1. ordered Ga1.5Al0.5O3 (R3): revTPSS (remark: doubtful: it includes the strain energy of another functional's geometry) formation energy from the elements -2.19 eV atom⁻¹
2. TiVO4 (P2_1/c): DFT-PBEsol formation energy from the elements -2.78 eV atom⁻¹
3. B11 TiCu: vdW-DF2 (remark: doubtful: it includes the strain energy of another functional's geometry) formation energy from the elements -0.07 eV atom⁻¹ [observed: formation enthalpy = -22.25 kJ/mol (calorimetry)]
4. B2 PtMn: SevenNet-l3i5 (machine-learned potential) (remark: not the ground state) formation energy from the elements -0.39 eV atom⁻¹
5. anti-bixbyite Mg3P2: DFT-PBE formation energy from the elements -0.70 eV atom⁻¹ [observed: formation enthalpy = -464.6 kJ/mol (298 K, relative to white phosphorus)]
6. W2CrS6O3 (Cmmm): DFT-PBEsol formation energy from the elements -0.72 eV atom⁻¹
7. AuGaBr4 (C2/m): PET-OMat-S+D3(BJ) (machine-learned potential) formation energy from the elements -0.69 eV atom⁻¹
8. ordered GaP0.25As0.75 (Pm): DFT-PBEsol formation energy from the elements -0.32 eV atom⁻¹
9. Sr2ZrSnO6 (I4/m): LAK (remark: doubtful: it includes the strain energy of another functional's geometry) formation energy from the elements -3.13 eV atom⁻¹
10. Li3NbO4 (Pnma): DFT-r2SCAN formation energy from the elements -2.67 eV atom⁻¹
11. InGa2PAs2 (I-4m2): DFT-r2SCAN (remark: doubtful: it includes the strain energy of another functional's geometry) formation energy from the elements -0.42 eV atom⁻¹
12. CsCl-type CaHg (Pm-3m): PET-OMAD-S (machine-learned potential) formation energy from the elements -0.62 eV atom⁻¹ [observed: formation enthalpy = -114 kJ/mol (298 K, Knudsen effusion mass spectrometry)]
13. AlP (P-6m2): DFT-r2SCAN formation energy from the elements -0.13 eV atom⁻¹ [observed: AlP (F-43m): formation enthalpy = -39.3 kcal/mol (298 K)]
14. In2PAs (Pmn21): DFT (LDA) formation energy from the elements -0.21 eV atom⁻¹
15. TaWCo6 (P-6m2): RPBE (remark: doubtful: it includes the strain energy of another functional's geometry) formation energy from the elements -0.09 eV atom⁻¹
16. Nd2Mn2SiS8 (Cmcm): DFT-PBE formation energy from the elements -1.40 eV atom⁻¹
17. AlO (F-43m): DFT (LDA) formation energy from the elements -2.00 eV atom⁻¹
18. GaAl2N3 (Cm), Cm-ordered, unlike-pair fraction 50%: DFT-PBE formation energy from the elements -1.06 eV atom⁻¹
19. Ba2In2O5 (Ima2): DFT-PBEsol formation energy from the elements -2.10 eV atom⁻¹
20. rhombohedral double perovskite Ba2BiTaO6: BLYP formation energy from the elements -2.75 eV atom⁻¹
21. H4CoO2BrCl (Cm), FM ordering: AM05 (remark: doubtful: it includes the strain energy of another functional's geometry) formation energy from the elements -0.78 eV atom⁻¹
22. SnSi5 (Amm2): DFT-PBE formation energy from the elements 0.10 eV atom⁻¹
23. Pb4C3Ge (P3m1): LAK (remark: doubtful: it includes the strain energy of another functional's geometry) formation energy from the elements 1.29 eV atom⁻¹
24. Ir6MoSi6 (P6/mmm): DFT-PBEsol (remark: doubtful: it includes the strain energy of another functional's geometry) formation energy from the elements -0.31 eV atom⁻¹
25. CoNiO2 (Fd-3m): PW91 (remark: doubtful: it includes the strain energy of another functional's geometry) formation energy from the elements -0.55 eV atom⁻¹
26. HfTa2MoC4 (R3m): WC (remark: doubtful: it includes the strain energy of another functional's geometry) formation energy from the elements -0.65 eV atom⁻¹
27. ordered Sn0.25Ge0.5Si0.25O2 (Pmmm): DFT-r2SCAN (remark: doubtful: it includes the strain energy of another functional's geometry) formation energy from the elements -2.03 eV atom⁻¹
28. AlBAs2 (Cm): DFT-PBEsol formation energy from the elements 0.13 eV atom⁻¹
29. Ga2PSb (R-3m): DFT-PBEsol formation energy from the elements -0.04 eV atom⁻¹
30. ordered Nb0.5Ta1.5Pt (Pmc2_1): DFT-r2SCAN (remark: doubtful: it includes the strain energy of another functional's geometry) formation energy from the elements -0.36 eV atom⁻¹
31. TiBrCl (P4/nmm): DFT-PBE formation energy from the elements -1.03 eV atom⁻¹
32. 6H-SiC, P63mc (form 2) before relaxation: SevenNet-l3i5+D3(BJ) (machine-learned potential) formation energy from the elements -0.32 eV atom⁻¹ [observed: formation enthalpy = -65.2 kJ/mol (6H, 298 K)]